First-principles data

r2SCAN meta-GGA gives TcSiP (Cmc21, no. 36) a formation energy per atom of -0.52 eV/atom.
r2SCAN meta-GGA gives MnPdAs (P-62m) an E_FM − E_min (minimum over collinear and non-collinear orders) of 0.0 meV per magnetic atom.
r2SCAN meta-GGA gives NaSr3SbO6 (R-3c, no. 167) a cell volume per atom of 14.5 Å3/atom.
r2SCAN meta-GGA predicts that SrIn3 (P63/mmc, no. 194) has a solar-weighted absorptance of a planar surface of 29 %, a localised surface plasmon Q factor (−ε_1/ε_2) for 532 nm light of 1.00, a power reflection coefficient at 532 nm of 70 %, a visible light transmittance of a film 10 nm thick of 25 % and a difference in reflectivity between polarization directions at a wavelength of 532 nm of 13 points.
r2SCAN+rVV10 predicts that Zn4AsTe2Br (I-4, no. 82) has a density of 5.29 g cm⁻³, a decomposition energy ΔE_d (compound minus competing phases) of 21 meV/atom and a cohesive energy E_c of 2.53 eV/atom.
r2SCAN meta-GGA gives Ba2CaGa6 (P6/mmm, no. 191) a theoretical bandgap of 0.00 eV.
HSE06 hybrid DFT predicts that demartinite (potassium hexafluorosilicate) has a theoretical direct gap E_g^dir of 9.97 eV. Experiment gives K2SiF6 (Fm-3m) an optical gap of 9.6 eV (powder, 7.3 K, exciton peak in synchrotron VUV luminescence excitation spectrum).
r2SCAN meta-GGA predicts that K2Be2O3 (P-1) has a density of 2.15 g cm⁻³, a decomposition energy ΔE_d (compound minus competing phases) of 64 meV/atom and a cohesive energy E_c of 4.80 eV/atom.
r2SCAN meta-GGA predicts that CsAg4Sb2 (Cmmm, no. 65) has a magnetic moment per atom of 0.00 Bohr magnetons per atom.
r2SCAN meta-GGA gives BaGa2Se4 (Cccm) a magnetic moment per atom of 0.00 Bohr magnetons per atom.
r2SCAN meta-GGA predicts that Mg2InGa (Fm-3m, no. 225) has a formation energy per atom of -0.09 eV/atom.
r2SCAN+rVV10 gives barium cyanate (R-3, no. 148) a formation energy per atom of -1.41 eV/atom.